tetragonal AgC2Rb (space group P4_2/mmc) by DFT (LDA) (remark: without LO-TO splitting) => highest Γ-point phonon frequency 2025 cm⁻¹ [experiment: AgC2Rb (P4/mmm): highest zone-centre phonon = 1961 cm⁻¹ (powder, Raman)]
cubic AgCu7 (space group Fm-3m) by EAM (force field) (remark: without LO-TO splitting) => highest Γ-point phonon frequency 263 cm⁻¹
cubic AsAuF6 (space group Fm-3m) by SevenNet-l3i5 (machine-learned potential) (remark: without LO-TO splitting) => highest Γ-point phonon frequency 606 cm⁻¹
triclinic CH3N3O2Se (space group P-1) by rVV10 (remark: without LO-TO splitting) => highest Γ-point phonon frequency 3096 cm⁻¹
tetragonal Ga2InP4Ti (space group P-42m) by PET-OMat-S (machine-learned potential) (remark: without LO-TO splitting) => highest Γ-point phonon frequency 369 cm⁻¹
NiAu4Cu3 (space group Pmmm) by PET-OMat-S (machine-learned potential) (remark: without LO-TO splitting) => highest Γ-point phonon frequency 197 cm⁻¹
monoclinic HHgO (space group C2/m) by vdW-DF2 (remark: without LO-TO splitting) => highest Γ-point phonon frequency 4330 cm⁻¹
orthorhombic Lu2SiZn3 (space group Fmmm) by PET-OMAD-S (machine-learned potential) (remark: without LO-TO splitting) => highest Γ-point phonon frequency 308 cm⁻¹